compound & space group & case & method & remark & calculated widest gap near the Fermi level [eV] & calculated gap between filled and empty levels [eV] & experiment \\
\hline
ordered Mg$_{0.5}$Zn$_{0.5}$O & R3m, No. 160 & - & HSEsol & - & 3.294 & 3.294 & Mg0.5Zn0.5O (alloy): band gap 4.5 eV (film, metastable solid solution) \\
GaAlSb2 & R3m & neutral Sb vacancy (next to 1 Al and 3 Ga), 28-atom cell & PBEsol & - & 0.470 & 0.000 & - \\
ordered W$_{0.25}$Mo$_{0.75}$Se$_{0.25}$Te$_{1.75}$ & P3m1, No. 156 & Sb substitutional on Te (site 4 of 7), 4.76% Sb substitution & r2SCAN+rVV10 & - & 0.653 & 0.000 & - \\
GeAsSe & - & Ga substitutional on Ge (site 2 of 2) in a sheet, 1 out of 8 & LDA & doubtful: the moment doesn't fit the electron count, so bands are partly filled on this k-mesh & 1.708 & 0.000 & - \\
ordered W$_{0.5}$Mo$_{0.5}$S$_{0.5}$Se$_{1.5}$ & P3m1, No. 156 & - & revPBE & - & 0.876 & 0.876 & - \\
scotlandite (lead(II) sulfite) & - & neutral O vacancy (site 1 of 2), 40-atom simulation cell & PBE0@PBE & - & 4.033 & 4.033 & - \\
Ga3AlO6 & R3 & neutral O interstitial, 40-atom cell & AM05 & - & 2.701 & 2.701 & Al0.5Ga1.5O3 (alloy, monoclinic beta, C2/m): band gap 5.15 eV (film, XPS energy loss onset) \\
ordered Mg$_{0.75}$Zn$_{0.25}$O & R$\bar{3}$m, No. 166 & - & PBE & - & 3.127 & 3.127 & - \\